First-principles data

* trirutile Ta2MgO6: HSE06 mean atomic volume 11.4 Å^3/atom [experimental value: volume = 11.38 Å³/atom (diffraction)]
* Na20Ag4Ge7RuSe28 (P1, No. 1): HSEsol mean atomic volume 25.1 Å^3/atom
* Cs2NaGe3As (P213): r2SCAN mean atomic volume 35.8 Å^3/atom
* Rb4Tl2PbHg8CdS16 (F222): r²SCAN+rVV10 mean atomic volume 28.1 Å^3/atom
* Co2Hf3Sc (Fd-3m, No. 227): r2SCAN mean atomic volume 17.8 Å^3/atom
* sillenite-type AlBi12O20: r2SCAN mean atomic volume 15.6 Å^3/atom
* In23BeAg7MgAs16Se16 (P-42m, No. 111): HSEsol mean atomic volume 27.0 Å^3/atom
* Li3NbO4 (I-42m): HSE06 mean atomic volume 11.4 Å^3/atom [experimental value: Li3NbO4 (C2/m): volume = 9.39 Å³/atom (20 K, diffraction)]
* CuDyO2 (P63/mmc, No. 194): r2SCAN mean atomic volume 15.3 Å^3/atom
* GaAlSi2Se2 (R-3m): r²SCAN+rVV10 mean atomic volume 23.3 Å^3/atom
* PtEr (P63/mmc, No. 194): PBEsol mean atomic volume 22.2 Å^3/atom
* Sc5SiS4 (I4/m, No. 87): r2SCAN mean atomic volume 18.3 Å^3/atom
* LiSiB6 (Imma, No. 74): r2SCAN mean atomic volume 8.9 Å^3/atom
* CdNi3B2 (P6222, No. 180): r2SCAN mean atomic volume 10.2 Å^3/atom
* Zn14TlLiS16 (P3m1, No. 156): r²SCANh mean atomic volume 20.0 Å^3/atom
* Ga2Pd6Mg3Sb (I4/mmm, No. 139): PBEsol mean atomic volume 16.0 Å^3/atom